Calculated properties

KAcTe2 in P63/mmc was studied in HSE06, where its calculated energy band gap equals 2.51 eV. Within LDA, FeO in Cmc21 (constrained to the MnO lattice) is found to have a magnetization M of 0.00 μB/atom. Within r2SCAN, La2GaAl2Ge in P-6m2 (under biaxial strain of +1% in the (0001) plane, other dimensions fixed) is found to have an average nearest-neighbor distance of 2.802 Å, a shortest Ga–X distance (X in the first shell) of 2.519 Å and a maximum first-shell bond length around gallium of 2.519 Å. Within HISS, VMnGa2 in F-43m (remark: doubtful: a missing or small moment may come from starting with too little spin, or none; without LO-TO splitting) is found to have a top zone-centre optical mode of 251 cm-1. Within r2SCAN, RhCuAl4 in P4/mcc is found to have a DOS within ~0.4 eV of EF of 0.352 states/eV per atom. Within vdW-DF3-opt1, AgAlTe2 in P42/m is found to have an elastic stiffness constant C13 of 4.33 GPa, an elastic stiffness constant C33 of 28.22 GPa, an elastic stiffness constant C44 of 1.49 GPa and a VRH Poisson's ratio of 0.339. AgLaF4 in P4/mmm was studied in PBEsol (remark: without LO-TO splitting), where its top zone-centre optical mode equals 373 cm-1. ordered Zn0.75Cd0.25S0.25Se0.5Te0.25 in P1 (+0.8% uniaxial strain parallel to [001]) was studied in PET-MAD-S 1.6 (machine-learned potential), where its volume per atom equals 24.8 A^3/atom. Ir2SbAsSe2 in P21 (-1.5% uniaxial strain parallel to [001]) was studied in r2SCAN, where its volume per atom equals 18.8 A^3/atom. Within HSE06+D3(BJ), TiNbSe4 in P2/m ((001) plane strained biaxially by +2%) is found to have a calculated energy band gap of 0.00 eV. Within PBEsol, NaLiSeO4 in I-4 is found to have a Hill-averaged shear modulus GH of 10.40 GPa, a Hill-averaged Young's modulus of 28.22 GPa, an elastic stiffness constant C11 of 50.84 GPa, an elastic stiffness constant C12 of 27.09 GPa and an elastic stiffness constant C13 of 27.36 GPa. Within PBEsol, CuSiAsS in R3m (remark: without LO-TO splitting) is found to have a top zone-centre optical mode of 550 cm-1. In experiments on LaVO4 (P21/c) at ambient pressure, the highest zone-centre phonon is 882 cm⁻¹ (single crystal, polarized Raman). LaVO4 in P4/nbm (at 3 GPa) was studied in r2SCAN (remark: without LO-TO splitting), where its top zone-centre optical mode equals 832 cm-1. Within PBEsol+D3(BJ), SbN2SeS in C2/m is found to have a volume per atom of 22.4 A^3/atom. Within r2SCAN, Na2CdZn3AlGaO8 in P1 is found to have an εs of 7.3. Within optB88-vdW, HfSn3O8 in P-4m2 (-1.5% uniaxial strain parallel to [001]) is found to have a volume per atom of 14.2 A^3/atom. Within SevenNet-0+D3(BJ) (machine-learned potential), Hf2GeS4Se2 in Cm (constrained to the Hf2ZrS4Se2 lattice) is found to have a min. optical phonon freq. at Γ (imag. as negative) of 53.40 cm-1. Al3B2N4Sb in R3m was studied in r2SCAN, where its crystal density equals 4.081 g/cm^3, its average nearest-neighbor distance equals 1.789 Å, its cell parameter a equals 2.905 Å, its lattice parameter c equals 46.83 Å and its mean radius of the first coordination shell around the nitrogen site equals 1.755 Å. inverse Heusler Mn2FeGa in F-43m ((001) plane strained biaxially by -2%) was studied in PBEsol (remark: doubtful), where its volume per atom equals 11.3 A^3/atom. Measurements on HgI2 (Cmc21) at ambient pressure find a volume of 40.75 Å³/atom (diffraction). Within HSE06+D3, β-HgI2 (at p = 0.5 GPa) is found to have a volume per atom of 40.3 A^3/atom. Within MACE-MPA-0 (machine-learned potential), MgHgS2 in I-42d is found to have a volume per atom of 25.1 A^3/atom. Within MS0, Ba2SrF6 in Immm is found to have a formation energy of -3.99 eV per atom. Within optB88-vdW, Na2CuAg3Cl6 in C2 ((100) plane strained biaxially by -2.4%) is found to have a calculated energy band gap of 0.96 eV. Cd5HgSe6 in P3m1 was studied in PBEsol, where its min. optical phonon freq. at Γ (imag. as negative) equals 18.46 cm-1, its κl,avg (300 K) equals 2.475 W/mK, its κL perpendicular to c at 300 K equals 2.705 W/mK and its average lattice thermal conductivity of the isotopically pure crystal at 300 K equals 2.512 W/mK. Within vdW-DF-cx, monoclinic NiP2 in C2/c (+3% biaxial strain in the (010) plane) is found to have a total energy per atom referenced to zero strain of 20.63 meV per atom and an average in-plane stress (tensile positive) of 7.190 GPa. Within PBEsol, IrPtAl4 in C2/m is found to have a min. optical phonon freq. at Γ (imag. as negative) of 34.21 cm-1, a λ of 0.797 and a mean free path of electrons at 300 K of 6.609 nm. Mo5Nb3 in P4/mmm was studied in r2SCAN+D3(BJ)-ATM, where its calculated energy band gap equals 0.00 eV. IrPtCuAl in Pmmm was studied in LDA (VWN), where its calculated energy band gap equals 0.00 eV. TiNiCuAl in F-43m was studied in EAM (force field), where its volume per atom equals 14.2 A^3/atom. Ga3Al3As4Sb2 in Cm was studied in PET-OMat-S (machine-learned potential), where its formation energy equals -0.28 eV per atom. Within HSE06+D3(BJ), Sn2O3 in C2/m (under biaxial strain of +2% in the (001) plane, other dimensions fixed) is found to have a calculated lowest direct band-gap energy E_dir of 2.717 eV, a total energy per atom referenced to zero strain of 6.518 meV per atom and an average in-plane stress (tensile positive) of 3.172 GPa. Within HSE06, SrPb2SnO in P4/mmm is found to have a formation energy of -0.74 eV per atom.